Within r²SCAN+D3(BJ)-ATM, Rb4Br3I (Cmmm, #65) (remark: doubtful: it includes the strain energy of another functional's geometry) is found to have a formation energy of -2.1 eV/atom.
Ca2CuAl3 (R-3m, #166) was studied in DFT-HSE06 (remark: doubtful: it includes the strain energy of another functional's geometry), where its formation energy equals -0.3 eV/atom.
Li2MgSnTe4 (P2/m, #10) was studied in PET-OMat-S (machine-learned potential), where its formation energy equals -0.6 eV/atom.
Within DFT-HSE06, In2MnHgF6 (Fm-3m, #225) is found to have a formation energy of -1.9 eV/atom.
ScNbO4 (I41/a, #88) was studied in WC (remark: doubtful: it includes the strain energy of another functional's geometry), where its formation energy equals -3.2 eV/atom.
Within MS0, InAg6Al (P-6m2) (remark: doubtful: it includes the strain energy of another functional's geometry) is found to have a formation energy of -0.1 eV/atom.
Within r²SCAN+D4, BeZn3SeTe3 (Amm2, #38) is found to have a formation energy of -0.6 eV/atom.
Within SCAN+rVV10, LuSbO4 (C2/m, #12) (remark: doubtful: it includes the strain energy of another functional's geometry) is found to have a formation energy of -2.5 eV/atom.
Within DFT-PBEsol, PtNiCuAl3 (P4mm, #99) is found to have a formation energy of -0.6 eV/atom.
Within MS0, Ag2ZnPbS4 (I-4, #82) (remark: doubtful: it includes the strain energy of another functional's geometry) is found to have a formation energy of -0.3 eV/atom.
Within SevenNet-0 (machine-learned potential), IrAu3 (Pm-3m) is found to have a formation energy of 0.3 eV/atom.
In2Al2N3As (Pmm2) was studied in r²SCAN+rVV10+SOC, where its formation energy equals -0.6 eV/atom.
Sr3ZnO (Pm-3m, #221) was studied in DFT-HSE06, where its formation energy equals -1.1 eV/atom.
Within PET-OMAD-S (machine-learned potential), La4Ru4SiGe3 (I4mm) is found to have a formation energy of -0.8 eV/atom.
Within SevenNet-0 (machine-learned potential), Ga4GeSb2Se (I-42m, #121) is found to have a formation energy of -0.2 eV/atom.
Li4SrSb2 (R-3m, #166) was studied in DFT-HSE06, where its formation energy equals -0.9 eV/atom.
Within MS0, BaZn2O3 (Immm, #71) is found to have a formation energy of -1.9 eV/atom.
Ba2Cu3P (Pmm2, #25) was studied in DFT-r2SCAN, where its formation energy equals -0.4 eV/atom.
Within rMS-RPBEl, LaPt3Al2 (P6/mmm, #191) is found to have a formation energy of -1.2 eV/atom.
Within TM, Al3P2As (P63mc, #186) (remark: doubtful: it includes the strain energy of another functional's geometry) is found to have a formation energy of -0.5 eV/atom.
Cu2Sc2SO3 (Cm, #8) was studied in DFT-PBEsol, where its formation energy equals -2.1 eV/atom.
Pd9CdIn2 (P-3m1, #164) was studied in optPBE-vdW, where its formation energy equals -0.3 eV/atom.
Within DFT-PBEsol, CuAlO2 (I-42d) is found to have a formation energy of -1.9 eV/atom.
Ni2CuAl (I-4m2, #119) was studied in DFT-r2SCAN, where its formation energy equals -0.3 eV/atom. When Ni2CuAl (alloy, Pm-3m) is measured, the formation enthalpy is -155.6 kJ/mol (high-temperature direct reaction calorimetry).